Calculated properties

Q: What does r2SCAN give for K$_{2}$Mg$_{5}$Pb$_{3}$ in I4/mmm?
A: The calculated band gap is 0.00 eV.

Q: What does HSE06 give for ScTaRu$_{2}$ in Fm$\bar{3}$m?
A: The calculated band gap is 0.00 eV.

Task: estimate the HSEsol result for Sr$_{2}$ZnO$_{2}$Br$_{2}$ in P2$_{1}$/m.
Answer: calculated band gap 3.90 eV

Task: estimate the HSE06 result for Ra$_{2}$LaBiO$_{6}$ in C2/m.
Answer: calculated band gap 3.55 eV

Q: What does r2SCAN give for SrBeAsF in P4/nmm?
A: The calculated band gap is 1.57 eV.

Q: What does r2SCAN give for AgIrO3 in Fd-3m?
A: The calculated band gap is 0.00 eV.

Q: What does HSE06 give for Ba2Cu4Zr3S10 in C2/m?
A: The calculated band gap is 1.03 eV.

When Sr2InTaO6 (P21/c) is measured, the band gap is 3.84 eV (powder, diffuse reflectance).
Q: What does HSE06 give for double perovskite Sr$_{2}$InTaO$_{6}$?
A: The calculated band gap is 5.89 eV.

Q: What does r2SCAN give for LuHfTaO$_{6}$ in Pc?
A: The calculated band gap is 4.35 eV.

Task: estimate the HSE06 result for LiAlH$_{4}$ in I4$_{1}$/a.
Answer: calculated band gap 5.08 eV

Q: What does DD-r2SCANH give for KBH$_{4}$ in Pm$\bar{3}$n?
A: The calculated band gap is 9.85 eV.

Q: What does HSE06 give for Cs$_{2}$RbLiSn$_{4}$ in Cmcm?
A: The calculated band gap is 1.42 eV.

Q: What does HSE06 give for Na$_{3}$BiSnO$_{5}$ in C2/m?
A: The calculated band gap is 3.60 eV.

Task: estimate the r2SCAN result for MnFe$_{2}$Au in P4mm.
Answer: calculated band gap 0.00 eV

Q: What does r2SCAN give for HfZr$_{2}$TaAl$_{3}$ in P$\bar{6}$m2?
A: The calculated band gap is 0.00 eV.

Q: What does HSE06 give for Cs2AgAsI6 in P-3m1?
A: The calculated band gap is 2.31 eV.